First-principles data

HSEsol gives alpha-aluminium oxide a calculated band gap of 7.92 eV. In experiments on it, the band gap is 8.8 eV.

vdW-DF-cx gives a sheet of MgI2 (+0.8% uniaxial strain in its plane, at right angles to a shortest lattice vector) a CBM depth below vacuum of 2.53 eV.

GGA-PBEsol gives rock-salt BaS in Fm-3m a ρ of 4.369 g cm⁻³, a mean nearest-neighbor separation of 3.181 Å, an a of 6.362 Å and a mean distance between the barium site and the 6 closest atoms of 3.181 Å. In experiments on it, the density is 4200 kg/m³ (298 K) and a = 6.37 Å (face-centered cubic).

CHGNet 0.3.0 (machine-learned potential) predicts that Na2NiTiO4 in P2/m, monoclinic (-0.75% (100) biaxial strain) has an average volume per atom of 10.7 Å³ per atom.

GGA-PBE predicts that MnCo3 in C2/m, monoclinic has a mean distance between the manganese site and the 12 closest atoms of 2.499 Å.

DFT-LDA gives ordered HgS0.5Te0.5 in R-3m, rhombohedral a mean density of states in a window of roughly ±0.2 eV centred on EF of 0.463 states/eV per atom, an avg. Fermi velocity vF of 6.035 10⁵ m/s and a relative total energy (Pmmn phase taken as zero) of 6.94 meV atom⁻¹.

GGA-PBE predicts that PtPdGeSi in Pm, monoclinic (+3% (010) biaxial strain) has a mean density of states in a window of roughly ±0.2 eV centred on EF of 0.270 states/eV per atom.

LAK gives TiBiRu2O6 in R3 (remark: doubtful: it includes the strain energy of another functional's geometry) a formation energy of -1.66 eV/atom.